Simulation summary

In the lab, TaB2 (P6/mmm) shows a shear modulus of 228 GPa (powder) and a Young's modulus of 478 GPa (ceramic, 298 K, extrapolated to zero porosity). Calculations on hexagonal TaB<sub>2</sub> (P6<sub>3</sub>/mmc) with MACE-MPA-0 (machine-learned potential) yield a G<sub>Hill</sub> of 236.4 GPa, an E<sub>Hill</sub> of 575.0 GPa, an elastic stiffness c11 of 607.0 GPa, an elastic stiffness c12 of 149.4 GPa, an elastic stiffness c13 of 200.1 GPa and an elastic stiffness c33 of 753.1 GPa.
With mBJ, we obtain for Al1 Bi1 Fe2 O6 (R3) a magnetic moment per atom of 0.00 μB per atom.
With PBEsol, we obtain for Zn5S4Te (I-4m2) (+1% biaxial strain in the (001) plane) a cell volume per atom of 21.0 Å³/atom.
With PBE, we obtain for orthorhombic NbWO<sub>4</sub> (Cmmm) (+1% biaxial strain in the (001) plane) a density of electronic states g(E) within roughly 0.2 eV on either side of the Fermi level of 0.516 states/eV per atom, a strain energy per atom of 3.752 meV per atom and a mean in-plane stress σ<sub>∥</sub> (positive = tensile) of 5.098 GPa.
With revPBE, we obtain for MnGeO4 (Cmmm) (remark: not the ground state) a magnetic moment per atom of 0.50 μB per atom.
With rVV10, we obtain for Co2AsBr (P3m1, trigonal) (under 4 GPa pressure) a magnetic moment per atom of 0.37 μB per atom.
With PBEsol, we obtain for BaCa3O4 (C2/m) (-1.5% biaxial strain in the (010) plane) a distance from barium to the furthest atom in its first coordination sphere of 2.632 angstrom and a relative change in the (010) interplanar spacing of 1.010 %.
Experiment gives AlAs (phase not stated) an electronic permittivity of 8.16 (printed as refractive index squared). With LDA, we obtain for wurtzite AlAs (P63mc) a minimum optical phonon frequency ω<sub>min</sub> at the Γ point (imaginary modes negative) of 67.84 cm-1 and a mean electronic dielectric constant ε<sub>∞</sub> of 9.533.
When unstrained Fe2AlO4 (Fd-3m) is measured, a = 8.31 Å (powder XRD). Calculations on Fe<sub>2</sub>AlO<sub>4</sub> spinel (-0.75% biaxial strain in the (111) plane) with PBEsol yield a lattice constant a of 8.238 angstrom, a ρ<sub>calc</sub> of 4.816 g cm⁻³, an avg. NN distance r<sub>NN</sub> of 1.863 angstrom, a shortest O–neighbor distance in the first coordination shell of 1.785 angstrom, a distance from oxygen to the furthest atom in its first coordination sphere of 1.788 angstrom and a relative change in the (111) interplanar spacing of 0.759 %.
With PBE+D3(BJ), we obtain for hexagonal TaSSe (P6<sub>3</sub>mc) a cell volume per atom of 20.2 Å³/atom.
Calculations on rhombohedral ordered Mg<sub>0.2</sub>Cd<sub>0.2</sub>Zn<sub>0.6</sub>Te (R3m) with PET-OMat-S (machine-learned potential) (remark: without LO-TO splitting) yield a highest-frequency Γ mode without LO–TO splitting of 268 cm-1.
With PBEsol, we obtain for rhombohedral BaZnF<sub>4</sub> (R-3m) a ρ<sub>calc</sub> of 5.198 g cm⁻³, an avg. NN distance r<sub>NN</sub> of 2.217 angstrom, a lattice constant a of 4.137 angstrom, a c of 18.02 angstrom and a mean bond length between the Zn site and its 8 nearest neighbours of 2.311 angstrom.
With PBE, we obtain for an isolated sheet of SnBiSbTe<sub>4</sub> an EA of 4.39 eV.
With SevenNet-0 (machine-learned potential), we obtain for AgCu5Sn2 (Pm) (+0.5% biaxial strain in the (001) plane) a cell volume per atom of 15.4 Å³/atom.
With PBEsol, we obtain for orthorhombic Pb<sub>3</sub>Ge<sub>5</sub> (C222) a formation energy from the elements of 0.19 eV atom⁻¹.
With HSE06@PBE, we obtain for hexagonal Ge2Bi2Te5 (P-3m1) (-1.5% biaxial strain in the (0001) plane, other dimensions held) a computed E<sub>g</sub> (direct) of 0.922 eV.
Measurements on HfO2 (monoclinic, P21/c) find a smallest direct gap of 5.61 eV (powder, 300 K, diffuse reflectance). Calculations on cubic HfO<sub>2</sub> (Fm-3m) with GW (G0W0 from PBE) yield a computed E<sub>g</sub> (direct) of 5.091 eV.
Calculations on orthorhombic MgCuF<sub>4</sub> (Cmmm) with PBE yield a computed band gap of 0.00 eV.
In experiments on Fe3Sn (P63/mmc), the ordered moment is 2.27 μB (single crystal, for Fe, 2 K, SQUID saturation magnetisation per Fe). With r²SCAN, we obtain for D019 Fe<sub>3</sub>Sn a density of electronic states g(E) within roughly 0.2 eV on either side of the Fermi level of 0.542 states/eV per atom, a spin polarisation in the vicinity of the Fermi level of -33.09 % and a largest single-site spin moment (m<sub>max</sub>) of 2.713 μB.
With MACE-MPA-0 (machine-learned potential), we obtain for orthorhombic ordered RuGe<sub>0.5</sub>Si<sub>0.5</sub> (Pmn2<sub>1</sub>) a cell volume per atom of 14.4 Å³/atom.
Measurements on BN (hexagonal (h-BN), P63/mmc) find a smallest direct gap of 6.4 eV (film, 300 K, photocurrent spectroscopy). Calculations on BN (P-6m2) (at 2 GPa) with r2SCAN+rVV10 yield a computed E<sub>g</sub> (direct) of 5.023 eV.
Calculations on cubic Sb<sub>4</sub>Si<sub>3</sub>O<sub>12</sub> (I-43d) with LDA yield a formation energy from the elements of -2.17 eV atom⁻¹.
Calculations on K2SrH2Br2 (P4/mmm) (at 4 GPa) with r2SCAN+D3(BJ) yield a cell volume per atom of 25.9 Å³/atom.
Experiment gives Ag (Fm-3m) a shear modulus of 28 GPa (single crystal), a Young's modulus of 76 GPa (fcc, 293 K), a Poisson's ratio of 0.367 (isotropic), a longitudinal speed of sound of 3.65 km/s (isotropic), a transverse speed of sound of 1.61 km/s (polycrystal, 295 K) and a Debye temperature of 225 K (bulk). Calculations on fcc Ag with PET-OMat-S (machine-learned potential) yield a G<sub>Hill</sub> of 21.73 GPa, an E<sub>Hill</sub> of 60.22 GPa, a Poisson's ratio (Hill) of 0.385, a polycrystalline longitudinal elastic wave velocity v<sub>l</sub> of 3.409 km s⁻¹, a transverse wave speed c<sub>T</sub> in a polycrystalline solid of 1.472 km s⁻¹ and an elastic Debye temperature θ<sub>D</sub> of 189.4 K.